Simulation summary

When YNbS4 (C2/c) is calculated with r²SCAN, the mean electron mass is 0.43 electron masses.
We ran SevenNet-l3i5 (machine-learned potential) on a sheet of TiSSe (+4% uniaxial strain in its plane, at right angles to a shortest lattice vector, other dimensions held) and found that its energy relative to the unstrained cell is 10.46 meV/atom and its uniaxial stress, positive in tension is 2.322 N/m.
When SrNiGe3 (I4mm) is calculated with r2SCAN-L, the calculated band gap is 0.00 eV.
When chalcopyrite-type CuPN$_2$ (+2.4% biaxial strain parallel to (001)) is calculated with MS0, the median energy of the optical transitions is 8.195 eV, the energy relative to the unstrained cell is 7.487 meV/atom and the mean in-plane stress, positive in tension is 6.447 GPa.
We ran r²SCAN on MgCu2SiS4 (Pmn21) (+0.75% biaxial strain in the (100) plane) and found that its calculated smallest direct gap is 2.207 eV. In experiments on unstrained MgCu2SiS4 (orthorhombic, Pmn21), the band gap is 3.2 eV.
We ran r²SCAN on trigonal LaPtSbO$_6$ (P-31c) and found that its volume is 14.0 Å³ per atom.
We ran TASK on PtN2 (Pa-3) (-1.6% biaxial strain in the (001) plane) (remark: doubtful) and found that its mean electron mass is 0.52 electron masses.
We ran PET-MAD-S 1.6+D3(BJ) (machine-learned potential) on monoclinic C$_{24}$H$_{16}$S$_2$ (P2$_1$/c) (2 GPa) and found that its volume is 8.6 Å³ per atom. In experiments on C24H16S2 (P21/c) at ambient pressure, the volume is 10.14 Å³/atom (293 K, diffraction).
When Cr5Mo4Fe (P4/mmm) is calculated with MS-PBEl, the density of states within about 0.2 eV of the Fermi level is 0.625 states/eV per atom, the spin polarisation near the Fermi level is 25.36 % and the largest spin moment on one atom is 2.367 μB.
We ran r²SCAN on A15 V$_3$Ir (Pm-3n) (-2.4% biaxial strain parallel to (110)) and found that its volume is 13.1 Å³ per atom. In experiments on unstrained V3Ir (Pm-3n), the volume is 13.70 Å³/atom (diffraction).
When Ti4Mo3 (Cm) (+1% biaxial strain in the (010) plane) is calculated with r²SCAN, the density of states within about 0.2 eV of the Fermi level is 1.092 states/eV per atom, the energy relative to the unstrained cell is 2.669 meV/atom and the mean in-plane stress, positive in tension is 2.591 GPa.
When orthorhombic MoSe$_3$ (Imma) is calculated with TPSS, the volume is 23.0 Å³ per atom.